Formula	Symmetry	System	Functional	Remark	Highest optical phonon frequency at Γ [1/cm]	measured
cubic Tl3TaS4	No. 217	-	LDA	without LO-TO splitting	429	-
BaCu2GeS3Se	P1	+2% biaxial strain in the (100) plane	r2SCAN	without LO-TO splitting	380	-
tetragonal CaCu2SiS4	No. 121	ε = +1.6% along [100], all other strain components zero	PBEsol	without LO-TO splitting	501	-
rhombohedral Pb3SnSe4	No. 166	-	r2SCAN	without LO-TO splitting	156	-
trigonal Li2H6PtO6	No. 147	under biaxial strain of -2.25% in the (0001) plane	BEEF-vdW	without LO-TO splitting	3649	-
tetragonal Zr2PdSi2	No. 127	-	PBEsol	without LO-TO splitting	441	-
trigonal ordered Rb0.5K2.5P	No. 156	-	Hartree-Fock	without LO-TO splitting	182	-
orthorhombic MoNi5	No. 65	under an applied pressure of 2 GPa	PET-OMAD-S (machine-learned potential)	without LO-TO splitting	279	-
rhombohedral RbReCl6	No. 148	+1% (10-10) biaxial strain, out-of-plane dimension fixed	SevenNet-0 (machine-learned potential)	without LO-TO splitting	328	-
monoclinic K2Na2GeO4	No. 12	-	SevenNet-l3i5+D3(BJ) (machine-learned potential)	without LO-TO splitting	525	-
monoclinic Ag2Ga2SeSTe2	No. 5	under biaxial strain of -0.5% in the (001) plane	HSE06	without LO-TO splitting	325	-
orthorhombic AlBN2	No. 26	under an applied pressure of 2 GPa	PBEsol	without LO-TO splitting	1015	-
rhombohedral Pb3Ge4S3Se4	No. 160	-	SevenNet-l3i5 (machine-learned potential)	without LO-TO splitting	254	-
cubic MgZrIrCo	No. 216	-	HSE06	without LO-TO splitting	318	-
cubic YNbO4	No. 216	-	PBEsol+D3(BJ)-ATM	without LO-TO splitting	956	YNbO4 (M fergusonite (monoclinic), C2/c): highest zone-centre phonon 832 cm⁻¹ (Raman-active modes only, Raman spectroscopy)
tetragonal LaAg2GeSi	No. 107	-	PBEsol	without LO-TO splitting	357	-
tetragonal Ta3ZrW2	No. 123	uniaxial [001] strain of +1%	PBEsol	without LO-TO splitting	184	-
MoNb2Si2	P4/mbm	-	PET-MAD-S 1.6 (machine-learned potential)	without LO-TO splitting	415	-
cubic Ru2Si	No. 225	-	PBEsol	without LO-TO splitting	405	-
trigonal In4NSb3	No. 156	-	PET-MAD-S 1.6 (machine-learned potential)	without LO-TO splitting	520	-
rhombohedral PbSiC3	No. 166	-	r²SCAN+rVV10	without LO-TO splitting	1550	-
rhombohedral ordered InAs0.2Sb0.8	No. 160	in the Ga5AsSb4 lattice	r2SCAN	without LO-TO splitting	260	-
beta-cristobalite SiO2	No. 122	[110], [001] shear strain component = +3%	r2SCAN	without LO-TO splitting	1138	unstrained SiO2 (P42/mnm): highest zone-centre phonon 966.2 cm⁻¹ (Raman)
cubic InTe	No. 225	-	N12	without LO-TO splitting	73	-
NbPd2Al	P4/mmm	-	AM05	without LO-TO splitting	318	-
tetragonal SrRhGe3	No. 107	under an applied pressure of 7.5 GPa	PBEsol	without LO-TO splitting	279	-
MgHg4O5	I4/m	-	r2SCAN	without LO-TO splitting	395	-
trigonal BaFeAsO6	No. 149	in the BaRuAsO6 lattice	PBEsol	without LO-TO splitting	669	-
Rh2CuSi	P4/mmm	-	MACE-MPA-0 (machine-learned potential)	without LO-TO splitting	321	-
ZnGeO3	Amm2	-	PBEsol	without LO-TO splitting	818	-
HgTl	Pm-3m	-	PET-OMAD-S (machine-learned potential)	without LO-TO splitting	60	-
tetragonal Be2CdHgSe4	No. 82	-	PET-OMat-S+D3(BJ) (machine-learned potential)	without LO-TO splitting	508	-